First-principles data

| formula | symmetry | theory | result | experiment |
|---|---|---|---|---|
| strontium carbide (SrC2) | C2/m | r2SCAN shifted to the HSE06 gap | refractive index at long wavelengths 1.85; electronic permittivity 3.43; refractive index at 589 nm 1.90; birefringence at long wavelengths 0.147; birefringence at 589 nm 0.167; Abbe number 26 | - |
| dysprosium silver antimonide (DyAgSb2) | P4/nmm | r2SCAN | volume 24.4 Å³/atom | volume = 23.78 Å³/atom (diffraction) |
| zirconium copper aluminum silicide (Zr3CuAl3Si2) | P-62m | r2SCAN | bulk modulus 136 GPa | - |
| YFe6As4 | P-6m2 | r2SCAN | largest spin moment within a sphere 2.79 μB | - |
| Na2HoWO4(PO4) | Ibca | r2SCAN shifted to the HSE06 gap | refractive index at 589 nm (along a) 1.71; refractive index at 589 nm (along b) 1.75; refractive index at 589 nm (along c) 1.72 | - |
| C17H17N3O2 | P-1 | r2SCAN+rVV10 | energy above hull 280 meV/atom; cohesive energy 4.93 eV/atom; density 1.41 g/cm³ | - |
| scandium manganese iron carbide (ScMnFeC2) | I-4m2 | r2SCAN+SOC | magnetic anisotropy constant 0.95 MJ/m³; magnetic anisotropy energy 0.15 meV per magnetic atom; magnetic anisotropy field 3.9 T; magnetic hardness parameter 1.78; bound on the energy product 75 kJ/m³; spin magnetisation 0.61 T | - |
| Ag2CuGeS4 | I-4 | r2SCAN | interband ε2 (3 eV) 2.3; interband ε2 (5 eV) 6.9 | - |
| MgPd9Zn2 intermetallic | P4/mmm | r2SCAN | states at the Fermi level 0.95 per eV per atom | - |
| sodium aluminum selenide (Na2Al2Se3) | C2/m | r2SCAN | mean Bader basin volume (Na) 10.1 Å³; mean Bader basin volume (Al) 9.0 Å³; mean Bader basin volume (Se) 41.6 Å³ | - |
| MgHfZr intermetallic | I4mm | r2SCAN | absorption of a small sphere in water (400 to 700 nm) 13 μm²/μm³; absorption of a small sphere in water (700 to 1350 nm) 4.4 μm²/μm³ | - |
| yttrium tantalum germanide (YTaGe) | I4/mmm | r2SCAN | formation energy -0.66 eV/atom | - |